DFT results

B1 BaSe; LDA; volume 34.1 Å³ per atom [experimental value: volume 35.94 Å³/atom (diffraction)]
ordered Hf0.2Ti0.8Se2 (P-3m1), at 3 GPa; GFN1-xTB (tight binding) (remark: doubtful: it relaxed to a cell whose proportions differ from the given one's by over 8%); volume 19.4 Å³ per atom
GaCdMg (I-4m2); PBE; density of states within about 0.2 eV of the Fermi level 0.431 states/eV per atom; mean Fermi velocity 11.01 10⁵ m/s
Ti2ZrPb3O9 (Pm); PBE; volume 14.4 Å³ per atom
ZnPtGe2 (Pnnm); PBEsol; volume 17.0 Å³ per atom
rhombohedral TiBaO3 (R3m); PBE; volume 13.5 Å³ per atom [experimental value: volume 12.84 Å³/atom (diffraction)]
CoIr2Ru3 (P-3m1); r2SCAN; net magnetic moment 0.38 μB per atom
ScIn2AlO6 (R3); PBEsol; lowest optical phonon at the zone centre (negative if imaginary) 140.4 cm⁻¹
BiSbSeTe2, ultrathin sheet, +4.5% uniaxial strain in its plane, at right angles to a shortest lattice vector, other dimensions held; PBEsol; ionization potential 5.22 eV
15R-SiC (R3m), +1.2% biaxial strain in the (0001) plane; revTPSS; mean electron effective mass 0.33 electron masses [experimental value: unstrained SiC (15R, R3m): electron mass 1 m_e]
Pt4S3Se3Te2 (Pm), +0.8% uniaxial strain along [010]; PBEsol; density of states within about 0.4 eV of the Fermi level 0.243 states/eV per atom; energy relative to the unstrained cell 0.514 meV/atom; uniaxial stress, positive in tension 1.022 GPa
Li3VTe4 (Pm-3m); PBEsol; formation energy 0.06 eV per atom
Co2LaB2 (I4/mmm), +0.8% biaxial strain in the (001) plane; PBEsol; density of states within about 0.2 eV of the Fermi level 0.434 states/eV per atom; energy relative to the unstrained cell 1.659 meV/atom; mean in-plane stress, positive in tension 2.634 GPa
PtIrGeSi (Pm), +1.5% biaxial strain in the (001) plane; PET-OMAD-S (machine-learned potential); energy relative to the unstrained cell 6.024 meV/atom; mean in-plane stress, positive in tension 4.175 GPa
NiTiSi4 (Amm2), at 4 GPa; WC; density of states within about 0.2 eV of the Fermi level 0.572 states/eV per atom
Zr6Ba2BCl17 (I4/m), at 1.5 GPa; PBEsol; volume 23.5 Å³ per atom [experimental value: Zr6Ba2BCl17 (I4/m) at ambient pressure: volume 25.01 Å³/atom (diffraction)]